Simulation summary

With r²SCAN, we obtain for ordered In0.5Al0.5P0.5Sb0.5 (P-4m2) a lattice parameter a of 4.251 Å, a lattice constant c of 12.09 Å, a mass density of 4.477 g/cm³ and an average nearest-neighbor distance of 2.550 Å.
Calculations on MgTe (F-43m) with r²SCAN yield a lattice parameter a of 6.465 Å, a mass density of 3.733 g/cm³, an average nearest-neighbor distance of 2.800 Å and a mean nearest-neighbour (NN) distance of magnesium for a coordination number of 4 of 2.800 Å. In experiments on it, a = 6.42 Å (zincblende). In experiments on MgTe (wurtzite, P63mc), the density is 3.85 g/cm³.
Calculations on Mg7In (Fm-3m) with r²SCAN yield a lattice parameter a of 8.976 Å, a mass density of 2.617 g/cm³ and an average nearest-neighbor distance of 3.174 Å.
With r²SCAN, we obtain for MgC2 (P42/mnm) a lattice parameter a of 3.936 Å, a lattice constant c of 4.935 Å, a mass density of 2.099 g/cm³, an average nearest-neighbor distance of 1.550 Å, a minimum first-shell distance around C of 1.245 Å and a longest center-to-vertex distance in the C coordination polyhedron of 1.245 Å. As measured, it has a = 3.934, c = 5.021 Å (powder, diffraction) and a density of 2.07 g/cm³ (tetragonal).
Calculations on ordered Cd0.5Mg0.5S0.5Se0.5 (R3m) with r²SCAN yield a lattice parameter a of 4.175 Å, a lattice constant c of 40.89 Å, a mass density of 3.998 g/cm³, an average nearest-neighbor distance of 2.517 Å, a minimum first-shell distance around Cd of 2.554 Å and a longest center-to-vertex distance in the Cd coordination polyhedron of 2.648 Å.
Calculations on LaFeSi3 (Fmm2) with PBEsol (remark: doubtful) yield a lattice parameter a of 5.849 Å and an average nearest-neighbor distance of 2.404 Å.
With HSE06, we obtain for Cs2PtF6 (Fm-3m) a lattice parameter a of 9.172 Å, a mass density of 4.948 g/cm³ and an average nearest-neighbor distance of 2.236 Å. Experiment gives Cs2PtF6 (Fm-3m) a = 9.055 Å (X-ray powder diffraction).
With r²SCAN, we obtain for SrZrP2O8 (C2/m) a lattice parameter a of 8.329 Å, a b of 5.339 Å, a lattice constant c of 7.552 Å, a mass density of 3.650 g/cm³, an average nearest-neighbor distance of 1.661 Å and an angle between the a and c axes of the conventional cell of 92.26 °.
With HSE06, we obtain for RbKPdC2 (P3m1) a lattice parameter a of 5.299 Å, a lattice constant c of 5.278 Å, a mass density of 3.299 g/cm³ and an average nearest-neighbor distance of 2.146 Å.
Calculations on Rb2VF4 (I4/mmm) (+1% biaxial strain in the (001) plane) with HSE06 yield a lattice parameter a of 4.231 Å, a lattice constant c of 13.87 Å, a mass density of 3.985 g/cm³, an average nearest-neighbor distance of 2.303 Å, a minimum first-shell distance around V of 2.082 Å and a longest center-to-vertex distance in the V coordination polyhedron of 2.115 Å.
With r²SCAN, we obtain for BaMg2O3 (Immm) (at 4 GPa) a lattice parameter a of 3.558 Å, a b of 4.126 Å, a lattice constant c of 10.43 Å, a mass density of 5.073 g/cm³, an average nearest-neighbor distance of 2.126 Å and a minimum first-shell distance around Mg of 1.995 Å.
With r²SCAN, we obtain for CaTe2 (I4/mcm) a lattice parameter a of 6.894 Å, a lattice constant c of 7.991 Å, a mass density of 5.164 g/cm³ and an average nearest-neighbor distance of 2.970 Å.